Computed values

trigonal LuCuPI (space group P3m1); PET-OMat-S+D3(BJ) (machine-learned potential); average volume per atom: 25.1 Å3/atom
Hg2Cd2S3Se (space group P3m1), -1.5% biaxial strain in the (11-20) plane; r2SCAN; average volume per atom: 26.3 Å3/atom
ScPb2NbO6 (space group Pmm2); PBE; average volume per atom: 14.5 Å3/atom
orthorhombic LiMgF₃ (space group Cmcm); PBE; average volume per atom: 10.2 Å3/atom
hexagonal NaS₂ (space group P6₃/mmc); RPBE+D3; average volume per atom: 20.3 Å3/atom; vs expt.: NaS2 (I-42d): volume 22.62 Å³/atom (diffraction)
V2RuCoSi2 (space group Pmn21); CHGNet 0.3.0 (machine-learned potential); average volume per atom: 12.9 Å3/atom
Sn3P4 (space group P63/m); PBEsol; average volume per atom: 28.8 Å3/atom
B2 LiMg (space group Pm-3m); revPBE; average volume per atom: 20.9 Å3/atom
trigonal In₃AlGa₂P₆ (space group P31m); PBE; average volume per atom: 23.6 Å3/atom
WTaSi (space group Cmcm); MACE-MPA-0 (machine-learned potential) (remark: doubtful: it relaxed to a cell whose proportions differ from the given one's by over 8%); average volume per atom: 15.4 Å3/atom
Cs2SnI6 (space group Fm-3m), -1% uniaxial strain along [001]; PBEsol; average volume per atom: 42.8 Å3/atom; vs expt.: unstrained Cs2SnI6 (Fm-3m): volume 43.67 Å³/atom (293 K, diffraction)
rhombohedral ordered Sc₀.₅In₀.₅N (space group R-3m), at 2 GPa; PBEsol; average volume per atom: 11.7 Å3/atom